Computed values

We ran HSE06@PBE on TeO$_{3}$ (R$\bar{3}$c, no. 167) (under an applied pressure of 5 GPa) and found that its calculated band gap is 2.7 eV. In the lab, TeO3 (VF3-type rhombohedral (phase I, beta-TeO3), R-3c) at ambient pressure shows a band gap of 3.25 eV (powder).

We ran MACE-MPA-0 (machine-learned potential) on ordered AlAs$_{0.5}$Sb$_{0.5}$ (R3m, no. 160) (uniaxial strain ∥ [0001]: -1.5%) and found that its volume is 26 Å³/atom.

When TaNbC2 (P3m1) is calculated with MACE-MPA-0 (machine-learned potential), the bulk modulus is 341 GPa.

We ran PET-OMat-S (machine-learned potential) on HfSnO$_{4}$ (Cmmm, no. 65) and found that its volume is 13 Å³/atom.

When Zn$_{5}$HgS$_{6}$ (P3m1, no. 156) (constrained to the Cd$_{5}$HgS$_{6}$ lattice) is calculated with RPBE, the calculated smallest direct gap is 0.913 eV.

We ran Stillinger-Weber (force field) on a sheet of MoSSe (ε$_{biax}$ = +2% in plane) and found that its energy relative to the unstrained cell is 9.050 meV/atom and its mean in-plane stress, positive in tension is 2.304 N/m.

We ran revTPSS on SrGa$_{2}$ (P6/mmm, no. 191) and found that its volume is 25 Å³/atom.

When CuAu-ordered GaAs$_{0.5}$Sb$_{0.5}$ is calculated with SCAN, the volume is 26 Å³/atom.

We ran DFT (PBE) on Ni$_{6}$GaBi (Pmm2, no. 25) (under biaxial strain of +3% in the (010) plane) and found that its lattice constant a is 4.355 Å, its lattice constant b is 5.209 Å, its lattice constant c is 4.642 Å, its density is 9.947 g/cm³, its mean distance to the nearest neighbour is 2.525 Å and its shortest distance from Ni to its first shell of neighbours is 2.451 Å.

We ran DFT (PBEsol) on In$_{4}$SbAs$_{2}$P (P$\bar{4}$2m, no. 111) (under biaxial strain of -3% in the (110) plane) and found that its lattice constant a is 6.143 Å, its lattice constant c is 5.947 Å, its density is 5.646 g/cm³, its mean distance to the nearest neighbour is 2.589 Å, its shortest distance from As to its first shell of neighbours is 2.609 Å and its longest distance from As to its first shell of neighbours is 2.637 Å.

When TiMo (Pm$\bar{3}$m, no. 221) is calculated with DFT (r2SCAN), the density of states within about 0.2 eV of the Fermi level is 1.728 states/eV per atom, the mean Fermi velocity is 4.232 10⁵ m/s and the energy relative to the Cmmm structure is 61.29 meV/atom.

When CoNiGeSi (P4mm, no. 99) (under biaxial strain of -1.5% in the (100) plane) is calculated with PET-OMat-S (machine-learned potential), the energy relative to the unstrained cell is 2.396 meV/atom and the mean in-plane stress, positive in tension is -2.134 GPa.